Within PBE, a (001) film of molybdenum digermanide (MoGe2) (~12 Å thick, outermost Ge replaced by As) is found to have a calculated band gap of 0.00 eV.

CdMnSSe in R3m was studied in PBEsol (remark: not the ground state), where its calculated band gap equals 0.00 eV.

Sr3Hg2 in P4/mbm was studied in revPBE, where its calculated band gap equals 0.00 eV.

A sheet of boron nitride (BN) in P-6m2 (1 monolayer) was studied in HSE06@PBE, where its calculated band gap equals 5.65 eV. As measured, BN (P-6m2) has an optical gap of 6.1 eV (film, 1 layer, 10 K, deep-UV reflectance and photoluminescence).

The (001) surface plane of pyrite iron(II) disulfide (10.6 Å thick film) was studied in PBE (remark: doubtful), where its calculated band gap equals 0.64 eV.

A sheet of indium(I) iodide (InI) in Cmcm (2L) was studied in HSE06@PBE, where its calculated band gap equals 2.21 eV.

Within PBEsol, cubic copper diselenide is found to have a calculated band gap of 0.00 eV. In experiments on CuSe2 (Pa-3), the band gap is 0 eV (a metal, no gap).

Within HSE03, a sheet of hafnium nitride chloride (HfNCl) in Pmmn (1 monolayer) is found to have a calculated band gap of 3.06 eV. Experiment gives bulk HfNCl (β, R-3m) a band gap of 3.5 eV (indirect, approximate).

Within LDA, the (11-20) surface plane of InGaS3 in R3c (12.7 Å thick film) is found to have a calculated band gap of 1.29 eV. As measured, bulk InGaS3 (P61) has a band gap of 2.73 eV (imaging spectroscopic ellipsometry).

Sc3In5BAl3N12 in P31m was studied in HSE06, where its calculated band gap equals 2.07 eV.

Within PBEsol, the (10-10) surface plane of wurtzite cadmium selenide in P63mc (11.2 Å thick film) is found to have a calculated band gap of 1.13 eV. Measurements on bulk CdSe (hexagonal, P63mc) find a band gap of 1.74 eV.

Within PW91, SnGeSi2O8 in P1 is found to have a calculated band gap of 3.16 eV.

Within PBEsol, cristobalite-like GeSe2 in I-42d is found to have a calculated band gap of 1.34 eV. Experimentally, GeSe2 (amorphous) has an optical gap of 2.24 eV (298 K, approximate).

The (10-10) surface plane of tin dioxide (SnO2) in P3121 (7.6 Å thick film) was studied in PBEsol, where its calculated band gap equals 1.38 eV. When bulk SnO2 (phase not stated) is measured, the band gap is 3.5 eV (before swift heavy ion irradiation).

Within LAK, Ba2ZrPbO6 in P4/mmm is found to have a calculated band gap of 0.97 eV.

tungstenite (tungsten disulfide) in P63/mmc was studied in rev-vdW-DF2, where its calculated band gap equals 0.96 eV. Experimentally, it has a band gap of 1.35 eV (2H, bulk).